Formula	Space group	Method	Remark	Result	expt.
pyrite-type MnSe₂	No. 205	r²SCAN	-	net moment 0.0 μB/atom	MnSe2 (P-3m1): saturation moment per atom 1.3 μB (monolayer, film, approximate, MBE-grown on GaSe-seeded GaAs)
AgCoCsF₆	No. 76	a study of an altermagnet's splitting in HSE06 (with r2SCAN's k-mesh correction)	from a coarse k-mesh	mean altermagnetic splitting in HSE06 0.041 eV	-
inverse trirutile Cr₂O₆W	No. 136	r²SCAN	-	largest atomic moment 2.36 μB; magnetisation 0.00 T; lead of parallel spins over the best other order -23 meV per magnetic atom	ordered moment 2.14 μB (for Cr, 4.2 K)
EuGeRh	No. 109	r²SCAN	-	energy of formation -0.8 eV/atom	-
InBr	Cmcm	r2SCAN+U	-	net moment 0.0 μB/atom	-
ordered W₀.₂₅Mo₀.₇₅SeI	No. 160	optB86b-vdW	-	volume 24 Å³/atom	-
ordered Ga₀.₂₅Al₀.₇₅As	No. 121	r2SCAN+rVV10	-	volume 23 Å³/atom	-
ilmenite-type MnSnO3	R-3	derived from a Pourbaix diagram (r2SCAN+rVV10, with tabulated energies of ions and oxides)	-	largest driving force per Mn atom to decompose in water at pH 0 from 1.23 to 1.8 V 2.90 eV	-
Al₂Be₃EuO₇	No. 8	r²SCAN	-	energy of formation -3.1 eV/atom	-
BrZr	No. 166	rev-vdW-DF2	-	energy of formation -1.0 eV/atom	-
NaSbZn	No. 129	r²SCAN	-	density 4.80 g/cm³; energy above competing phases 9 meV/atom; cohesive energy 2.11 eV/atom	-
RbLiBeCl4	I222	PBE	-	computed least direct gap 5.64 eV	-